[GGA-PBEsol] CuAgAl₂S₂Se₂ (P1) (remark: without LO-TO splitting): ω_max(Γ) = 428 cm⁻¹
[MACE-MPA-0 (machine-learned potential)] ZnCd₃STe₃ (P3m1) (remark: without LO-TO splitting): ω_max(Γ) = 256 cm⁻¹
[optPBE-vdW] PH2F3 (Cmcm) (remark: without LO-TO splitting): ω_max(Γ) = 2575 cm⁻¹
[HSE] Sc₃Pd₂Ni (P4/mmm), -2% strain applied along the [110] axis (remark: without LO-TO splitting): ω_max(Γ) = 263 cm⁻¹
[r²SCAN] Ba₂TeH₂ (P3̄m1), under 8 GPa (remark: without LO-TO splitting): ω_max(Γ) = 875 cm⁻¹
[HSE] Li3VO4 (I-42m) (remark: without LO-TO splitting): ω_max(Γ) = 866 cm⁻¹; vs measured: Li3VO4 (Pmn21): highest zone-centre phonon 884 cm⁻¹ (powder, infrared absorption)
[HISS] L12 Ni₃Co (Pm3̄m) (remark: without LO-TO splitting): ω_max(Γ) = 315 cm⁻¹
[PET-MAD-S 1.6 (machine-learned potential)] La₂Au₄Zn₂GaSn (C222) (remark: doubtful: it relaxed to a cell whose proportions differ from the given one's by over 8%; without LO-TO splitting): ω_max(Γ) = 181 cm⁻¹
[PET-MAD-S 1.6 (machine-learned potential)] Ba₂Ca₂Au₄As₃P (Cm), under 3 GPa (remark: without LO-TO splitting): ω_max(Γ) = 262 cm⁻¹
[GGA-PBEsol] NiTa₇ (P4/mmm), fixed TiTa₇ cell (remark: without LO-TO splitting): ω_max(Γ) = 178 cm⁻¹
[PET-MAD-S 1.6 (machine-learned potential)] Cu₂PtIn (I4/mmm) (remark: without LO-TO splitting): ω_max(Γ) = 206 cm⁻¹
[HSE] Ca3N2 (P-3m1), +1.2% biaxial strain in the (10-10) plane (remark: without LO-TO splitting): ω_max(Γ) = 427 cm⁻¹
[GGA-PBEsol] YAu₄CuGa₂ (P4/mmm) (remark: without LO-TO splitting): ω_max(Γ) = 177 cm⁻¹
[HSE] Cs2LiInCl6 (P-3m1), +1.5% uniaxial strain along [1-100], other dimensions held (remark: without LO-TO splitting): ω_max(Γ) = 323 cm⁻¹; vs measured: unstrained Cs2LiInCl6 (R-3m): highest zone-centre phonon 321 cm⁻¹ (powder, Raman)
[rVV10] ZrSnSe₂Te₂ (P2/m) (remark: without LO-TO splitting): ω_max(Γ) = 210 cm⁻¹
[r²SCAN] ScZrV₂P₂ (I4mm) (remark: without LO-TO splitting): ω_max(Γ) = 374 cm⁻¹
[SevenNet-l3i5 (machine-learned potential)] MgZnHg₂S₄ (Cm) (remark: without LO-TO splitting): ω_max(Γ) = 316 cm⁻¹
[r²SCAN] CsMgBeI5 (P1) (remark: without LO-TO splitting): ω_max(Γ) = 474 cm⁻¹
[rVV10] GeTe (Cmcm) (remark: without LO-TO splitting): ω_max(Γ) = 232 cm⁻¹; vs measured: GeTe (rhombohedral ferroelectric, R3m): highest zone-centre phonon 127 cm⁻¹ (Raman scattering)
[GGA-PBEsol] CaSb₂HfO₆ (R3), fixed CaSb₂TiO₆ cell (remark: without LO-TO splitting): ω_max(Γ) = 698 cm⁻¹
[PBEsol+D4] MgSe (P4₂/mnm), -0.8% isotropic strain within the (100) plane (remark: without LO-TO splitting): ω_max(Γ) = 316 cm⁻¹
[GGA-PBEsol] HfS₂ (Fd3̄m) (remark: without LO-TO splitting): ω_max(Γ) = 330 cm⁻¹; vs measured: HfS2 (P-3m1): highest zone-centre phonon 336 cm⁻¹ (single crystal, Raman scattering)
[r²SCAN] Cu₂GeO₂ (C2/c) (remark: without LO-TO splitting): ω_max(Γ) = 594 cm⁻¹
[BEEF-vdW] Heusler HfPd2Sn (Fm-3m) (remark: without LO-TO splitting): ω_max(Γ) = 140 cm⁻¹